Within r2SCAN+D3(BJ), FeNiSe (P-3m1) is found to have a volume of 16 Å³/atom.
LiMn₃O₆ (lithium manganese oxide) (C2/m) was studied in CHGNet 0.3.0 (machine-learned potential), where its volume equals 12 Å³/atom.
Cs₂MgIBr₃ (Immm) (at a pressure of 1.5 GPa) was studied in r²SCAN, where its volume equals 37 Å³/atom.
PbMgSnS₃ (lead magnesium tin sulfide) (P3m1) was studied in PET-OMAD-S (machine-learned potential), where its volume equals 22 Å³/atom.
M'-LuTaO₄ (P2/c) was studied in r²SCAN, where its volume equals 12 Å³/atom. Experiment gives it a volume of 11.92 Å³/atom (diffraction).
Within SevenNet-0 (machine-learned potential), Co₂Cu₅Ni₅ intermetallic (C2/m) is found to have a volume of 11 Å³/atom.
Within PET-OMat-S (machine-learned potential), BAlPSb (P4̄m2) is found to have a volume of 20 Å³/atom.
Within GGA-PBEsol, Mg₂Ta₂O₇ (magnesium tantalum oxide) (C2/m) is found to have a volume of 14 Å³/atom.
Within r²SCAN, TaW₅Mo intermetallic (Fmm2) is found to have a volume of 16 Å³/atom.
PdPtGe (P63mc) (+2.4% biaxial strain in the (0001) plane) was studied in AM05, where its volume equals 16 Å³/atom.
MoPt₂ intermetallic (Immm) (at a pressure of 4 GPa) was studied in HSE12s, where its volume equals 15 Å³/atom. When MoPt2 (Immm) at ambient pressure is measured, the volume is 15.06 Å³/atom (diffraction).
Within BLYP, ZrTi2N3 (I4/mmm) is found to have a volume of 11 Å³/atom.
YRu₂Zn₃ intermetallic (P6/mmm) was studied in HSE12s+SOC, where its volume equals 17 Å³/atom.
Na3AlF6 (I4/mmm) was studied in HSE06, where its volume equals 15 Å³/atom. In experiments on Na3AlF6 (P21/c), the volume is 11.74 Å³/atom (diffraction).
Within r²SCAN, HfZr2C2 (Immm) is found to have a volume of 15 Å³/atom.
Within SevenNet-l3i5 (machine-learned potential), Tl₂RuCl₂Br₄ (C2/m) is found to have a volume of 31 Å³/atom.
Within HSE06, Ni₄Cu₅Al₃ intermetallic (P3m1) is found to have a volume of 12 Å³/atom.
PdCu2Al (P4/mmm) was studied in EAM (force field) (remark: doubtful: it relaxed to a cell whose proportions differ from the given one's by over 8%), where its volume equals 14 Å³/atom.
Within PET-OMAD-S+D3(BJ) (machine-learned potential), CaNaAuGeS₄ (C2) is found to have a volume of 21 Å³/atom.
Within r²SCAN, ordered MgYRh₂Sn₀.₅Si₁.₅ (P1) is found to have a volume of 18 Å³/atom.
Within r²SCAN, IrRu5 (Cmmm) (at 6 GPa) is found to have a volume of 13 Å³/atom.
Within MACE-MPA-0 (machine-learned potential), Co2PdFe4 (I4mm) (-0.8% biaxial strain in the (110) plane) is found to have a volume of 12 Å³/atom.
TlSe-type In₀.₅Ga₀.₅Se (relaxed from I4/mcm) was studied in r²SCAN, where its volume equals 26 Å³/atom.
NbWCu2Rh2 (Imm2) was studied in HSE06, where its volume equals 14 Å³/atom.
PtTi₄Al₅ intermetallic (P4/m) was studied in r²SCAN, where its volume equals 16 Å³/atom.
C₄H₁₀N₂O₂ (Pnma) (ε_biax = -0.8% in the (100) plane) was studied in HSE06+D3, where its volume equals 9 Å³/atom. In the lab, unstrained C4H10N2O2 (Pnma) shows a volume of 10.03 Å³/atom (293 K, diffraction).
ordered KCaAs₀.₂₅P₀.₇₅ (Amm2) was studied in PET-OMat-S (machine-learned potential), where its volume equals 32 Å³/atom.
Mn₂Co₃Pt₂Ni intermetallic (I4̄m2) was studied in r²SCAN (remark: doubtful), where its volume equals 13 Å³/atom.
FrAuCu₂S₂ (francium gold copper sulfide) (C2/m) was studied in BEEF-vdW, where its volume equals 31 Å³/atom.
Within GGA-PBEsol, MnFe₃Co₃Pt intermetallic (Pmm2) (ε_biax = +2.4% in the (010) plane) is found to have a volume of 12 Å³/atom.
ordered In₀.₆₂₅Al₀.₁₂₅Ga₀.₂₅P₀.₁₂₅As₀.₈₇₅ (Pm) (ε_biax = -4.5% in the (100) plane) was studied in r²SCAN, where its volume equals 24 Å³/atom.
InGa₂ intermetallic (I4/mmm) (ε_biax = +3% in the (001) plane) was studied in HSE12s (remark: doubtful: the k-mesh, or the interpolation on it, may be too coarse), where its volume equals 22 Å³/atom.